Simulation summary

| formula | symmetry | case | theory | remark | result | experiment |
|---|---|---|---|---|---|---|
| NiAs-type magnesium selenide(11-24) slab | - | - | r²SCAN | - | ionisation energy 5.47 eV | - |
| tetragonal Ta3Si2 | No. 121 | - | r²SCAN | - | E_f -0.48 eV per atom | - |
| Y2W3O12 | R-3c | - | r²SCAN | - | shear modulus of elasticity 15 GPa; modulus of elasticity in tension 41 GPa | - |
| UO3 | Pm-3m | - | r2SCANh | - | computed energy band gap 2.83 eV | band gap 2.17 eV (experimental value quoted from Idriss) |
| Li4BaSrCaSi2N6 | C2 | - | an estimate of Ce³⁺'s light (PBEsol ΔSCF and a learned potential's force constants) | - | predicted Stokes shift ΔS of the Ce³⁺ activator 0.39 eV; estimated FWHM of each of the two Ce³⁺ emission bands at 300 K 254 meV | - |
| orthorhombic Nd2Bi2Ti3O12 | No. 41 | - | HSE06 | or more, without spin-orbit coupling | me* (HSE06, heaviest direction) 50 m0 | - |
| monoclinic CuAs2O6 | No. 12 | - | r²SCAN | - | maximum on-site magnetic moment 0.73 μB; μ_0M_s 0.00 T; energy advantage of parallel spin alignment over the best alternative arrangement -13 meV per magnetic atom | - |
| orthorhombic TiNiAl(112) slab | No. 74 | - | r²SCAN | - | specific surface energy 2.21 J/m^2 | - |
| chalcopyrite magnesium silicon arsenide | - | - | HSE06 | - | Nv*K* for holes (HSE06) 0.9; HSE06 hole effective mass along the lightest direction 0.24 m0; HSE06-calculated hole mass mh along the highest-mass direction 0.52 m0; min[E_VB1(k) − E_VB2(k)] for the top two valence bands near the VBM (HSE06) 0.20 eV; assured HSE06 complexity factor for holes 0.9; assured valence-band density of states effective mass at the HSE06 level 0.36 m0 | - |
| orthorhombic RuReSiO8 | No. 20 | double counting: following, kelvin: 600 | r2SCAN+DMFT at 600 K, paramagnetic | - | DMFT-calculated electronic gap of the paramagnet 0.0 eV; largest long-time local moment (z component, paramagnetic DMFT) 1.81 μB; largest equal-time local moment along one axis in DMFT 2.28 μB | - |
| chalcostibite-type copper antimony diselenide | - | - | a learned potential, on slabs that it relaxed and DFT didn't | - | area-weighted surface energy of the Wulff shape (MLIP-relaxed slabs, no DFT relaxation) 0.43 J/m^2; percentage area of the dominant form in the equilibrium habit, from slabs optimised with a machine-learned interatomic potential and not DFT 30 %; Wulff shape flatness (MLIP-relaxed slabs, no DFT relaxation) 1.18; Wulff shape elongation (MLIP-relaxed slabs, no DFT relaxation) 1.15; ECS sphericity from MLFF-relaxed slabs without DFT relaxation 0.92 | - |
| rhombohedral TiAl12(4-3-11) slab | No. 148 | - | r²SCAN | on (4−3−11), next to Al and Ti, at a higher saddle than the lowest, with the bond at 1.24 Å | N2 dissociation TS energy (r2SCAN) 0.30 eV | - |
| tetragonal HfV2Ga4 | No. 139 | - | r²SCAN | - | crystal density 8.65 g/cc; energy relative to the most stable decomposition products -51 meV atom⁻¹; cohesive energy Ec 4.31 eV per atom; electronic density of states at the Fermi level N(EF) 0.17 per eV per atom | - |
| Rb2LiAlAs2 | Pmma | - | HSE06+D3 | - | computed Eg^dir 0.75 eV; computed Eg^SOC 0.54 eV; crystal density 3.57 g/cc; energy relative to the most stable decomposition products 188 meV atom⁻¹ | - |
| monoclinic MgHfZr4N6(010) slab | No. 12 | - | r²SCAN | - | specific surface energy 1.59 J/m^2 | - |
| orthorhombic LaLuTiO5 | No. 62 | - | HSE06 | - | V/N 14.1 Å3/atom | - |
| CrB-type YGe | - | - | r²SCAN | - | V/N 22.7 Å3/atom | - |
| LiScS2 | Pmmn | - | r2SCAN+rVV10 | - | V/N 17.8 Å3/atom | - |
| tetragonal CuHg2GaS4 | No. 82 | - | r²SCAN | - | E_f -0.46 eV per atom | - |
| CsGeSe2 | C2/m | - | r2SCAN+rVV10 | - | crystal density 4.29 g/cc; energy relative to the most stable decomposition products 45 meV atom⁻¹; cohesive energy Ec 3.40 eV per atom | - |
| monoclinic Sc2Zr2N3 | No. 12 | - | r²SCAN | - | shear modulus of elasticity 115 GPa; modulus of elasticity in tension 284 GPa | - |
| trigonal Zr2Sn2C | No. 164 | - | r²SCAN | - | net spin moment 0.00 μB per atom | - |
| Tl5Cu4Sc10S20 | P2/m | - | r2SCAN+rVV10 | - | net spin moment 0.00 μB per atom | - |
| orthorhombic CaCu2O3 | No. 59 | - | r2SCAN+U | - | E_f -1.62 eV per atom | - |
| monoclinic Li5Au6Al | No. 10 | - | r²SCAN | - | V/N 15.0 Å3/atom | - |
| GaSnF7 | Imma | - | r²SCAN | - | V/N 14.8 Å3/atom | - |
| monoclinic Na6Bi2O | No. 15 | - | r2SCAN+rVV10 | - | shear modulus of elasticity 13 GPa; modulus of elasticity in tension 33 GPa | - |
| rhombohedral BaCe2Ir5 | No. 166 | - | r²SCAN | the magnetic order is undecided | maximum on-site magnetic moment 0.36 μB; μ_0M_s 0.04 T; magnitude of the spin polarization at the Fermi level 15 % | - |
| tetragonal PbThO3 | No. 129 | - | HSE06 | - | net spin moment 0.00 μB per atom | - |
| monoclinic NiGeSi3B28As30 | No. 8 | - | r²SCAN | - | crystal density 5.15 g/cc; cohesive energy Ec 4.55 eV per atom | - |
| monoclinic Zr2Se3S3(10-3) slab | No. 6 | - | r²SCAN | - | specific surface energy 0.15 J/m^2 | - |
| orthorhombic AgGa2O3(OH) | No. 31 | - | r²SCAN | - | crystal density 6.27 g/cc; energy relative to the most stable decomposition products 15 meV atom⁻¹; cohesive energy Ec 4.34 eV per atom | - |